{"formula": "wolframite-type magnesium wolframate", "sg": "P2/c, No. 13", "case": "(100) biaxial strain, ε_∥ = +1.6%, ε_⊥ = 0", "xc": "PBEsol", "energy relative to the unstrained structure [meV atom⁻¹]": 5.285, "direction-averaged in-plane stress σ_ip (positive for tension) [GPa]": 5.147}
{"formula": "beta-trisilicon tetranitride", "sg": "P63/m, No. 176", "case": "ε_biax = +1% in the (0001) plane", "xc": "TPSS", "calculated bandgap energy [eV]": 4.54, "experiment": "unstrained Si3N4 (amorphous): band gap 5.0 eV (stoichiometric)"}
{"formula": "Al2Cl8KTl", "sg": "Cmmm, No. 65", "xc": "RPBE", "electron band mass [m0]": 0.69}
{"formula": "FeCrO3", "sg": "R32", "xc": "PBE+U", "calculated bandgap energy [eV]": 2.65, "experiment": "FeCrO3 (alloy, R-3c): band gap 1.67 eV (diffuse reflectance at room temperature)"}
{"formula": "Ge3Si5", "sg": "Amm2, No. 38", "case": "-2.4% strain along [010], no Poisson relaxation", "xc": "SevenNet-l3i5 (machine-learned potential)", "energy relative to the unstrained structure [meV atom⁻¹]": 5.687, "σ (uniaxial, tension positive) [GPa]": -3.565}
{"formula": "BaHfO6PbZr", "sg": "Pmm2, No. 25", "xc": "SevenNet-l3i5 (machine-learned potential)", "remark": "without LO-TO splitting", "top zone-centre optical mode [cm-1]": 742}
{"formula": "2H-silver gallate", "xc": "PBE", "volume [Å^3/atom]": 12.5, "experiment": "AgGaO2 (Pna21): volume 13.59 Å³/atom (293 K, diffraction)"}
{"formula": "lead scandium tantalum oxide", "sg": "Fm-3m, No. 225", "case": "constrained to the Pb2TlTaO6 lattice", "xc": "PW91", "calculated min. direct gap [eV]": 2.335}
{"formula": "MoS9W2", "sg": "Cmmm, No. 65", "xc": "PET-MAD-S 1.6 (machine-learned potential)", "remark": "without LO-TO splitting", "top zone-centre optical mode [cm-1]": 449}
{"formula": "PbSn4", "sg": "I-4m2, No. 119", "xc": "PBEsol", "volume [Å^3/atom]": 36.3}
{"formula": "Al3Cu5", "sg": "P2/m, No. 10", "xc": "revTPSS", "electronic DOS in a window of about ±0.2 eV centered on the Fermi energy [states/eV per atom]": 0.234}
{"formula": "Al3CuPtTi", "sg": "Amm2, No. 38", "case": "1.5 GPa", "xc": "r2SCAN", "electronic DOS in a window of about ±0.2 eV centered on the Fermi energy [states/eV per atom]": 0.422}
{"formula": "C5Si4Sn", "sg": "R3m, No. 160", "case": "-1.6% uniaxial deformation along [1-100]", "xc": "GFN1-xTB (tight binding)", "calculated bandgap energy [eV]": 2.05}
{"formula": "NbTi2W3N6", "sg": "P3m1", "xc": "PBE", "electronic DOS in a window of about ±0.4 eV centered on the Fermi energy [states/eV per atom]": 0.409}
{"formula": "CaS6SrW2", "sg": "P4/mmm, No. 123", "xc": "PBEsol", "volume [Å^3/atom]": 20.7}
{"formula": "MoTi", "sg": "Cmme, No. 67", "xc": "LDA", "unit cell dimension a [Å]": 3.089, "lattice constant b [Å]": 4.541, "unit-cell parameter c [Å]": 8.764, "crystallographic density D_x [g/cm3]": 7.771, "mean NN distance [Å]": 2.623, "minimum distance from Mo to any other atom [Å]": 2.623}
{"formula": "SSe3W2", "case": "2D form, uniaxial ε = +3% along the shortest lattice translation", "xc": "PBE", "conduction band minimum below the vacuum level [eV]": 3.81}
{"formula": "C6Mo3Ta2Zr", "sg": "P2/m, No. 10", "case": "ε_biax = +2.4% in the (001) plane", "xc": "PBEsol", "unit cell dimension a [Å]": 5.552, "lattice constant b [Å]": 3.196, "unit-cell parameter c [Å]": 7.533, "crystallographic density D_x [g/cm3]": 10.10, "mean NN distance [Å]": 2.194, "shortest bond length from C to its first coordination sphere [Å]": 2.174}
{"formula": "Nb2Se5", "sg": "Pmmn", "xc": "PBEsol", "heat of formation [eV per atom]": -0.39}
{"formula": "Cs2ZnSeSO6", "sg": "R3m", "xc": "MACE-MPA-0 (machine-learned potential)", "volume [Å^3/atom]": 18.3}
{"formula": "MoReS6W", "case": "2D form, in-plane uniaxial ε = +2.4%, ⊥ shortest lattice translation", "xc": "PBEsol", "electronic DOS in a window of about ±0.2 eV centered on the Fermi energy [states/eV per atom]": 0.454, "energy relative to the unstrained structure [meV atom⁻¹]": 4.630, "uniaxial stress as force per unit width (positive for tension) [N/m]": 2.281}
{"formula": "InCuH2O2", "sg": "P-4m2", "case": "at 6 GPa", "xc": "PBE+D3(BJ)", "calculated bandgap energy [eV]": 0.00}
{"formula": "O6RuSr2Zr", "sg": "P4/mmm, No. 123", "case": "P4mm symmetry prior to optimization", "xc": "PBE", "magnetic moment [μB per atom]": 0.20}
{"formula": "CdTe4Zn3", "sg": "Cm, No. 8", "case": "ε_biax = -1.5% in the (001) plane", "xc": "RPBE", "volume [Å^3/atom]": 31.6}
{"formula": "As2AuK5", "sg": "P63/mmc, No. 194", "case": "(10-10) biaxial strain, ε_∥ = +1.6%, ε_⊥ = 0", "xc": "PBEsol", "remark": "doubtful: the gap is so narrow that the bands may be inverted", "electron band mass [m0]": 0.22}
{"formula": "Ir2MnO9Sr3", "sg": "P63mc, No. 186", "xc": "PBE+U", "volume [Å^3/atom]": 13.2}
{"formula": "AuCu3-type lanthanum tristannide", "case": "+2.25% uniaxial deformation along [001]", "xc": "PBEsol", "energy relative to the unstrained structure [meV atom⁻¹]": 2.601, "σ (uniaxial, tension positive) [GPa]": 1.257}
{"formula": "Zn2PBr", "case": "sheet, -0.75% uniaxial strain along a shortest lattice vector", "xc": "PBEsol+D3", "remark": "doubtful", "VBM depth below vacuum [eV]": 4.32}
{"formula": "N2O3Zr3", "sg": "Cmc21, No. 36", "case": "ε_biax = -1.5% in the (001) plane", "xc": "AM05", "electron band mass [m0]": 1.08}
{"formula": "chalcopyrite cadmium germanium diphosphide", "sg": "I-42d, No. 122", "case": "+0.75% uniaxial deformation along [100]", "xc": "r2SCAN", "unit-cell parameter c [Å]": 10.80, "crystallographic density D_x [g/cm3]": 4.553, "mean NN distance [Å]": 2.395, "shortest bond length from Cd to its first coordination sphere [Å]": 2.569, "maximum distance from Cd to its first-shell neighbors [Å]": 2.570, "average transverse strain [%]": -0.254, "experiment": "unstrained CdGeP2 (chalcopyrite, I-42d): a = 5.741, c = 10.775 Å (298 K), density 4.48 g/cm³"}
{"formula": "zirconium chloride", "sg": "P2/c, No. 13", "case": "6 GPa", "xc": "PBE+D3(BJ)", "calculated bandgap energy [eV]": 2.99}
{"formula": "hafnium monosilicide", "sg": "Cmmm, No. 65", "case": "constrained to the TiSi lattice", "xc": "PBEsol", "lowest optical phonon frequency at Γ (imaginary shown as negative) [cm-1]": 176.6}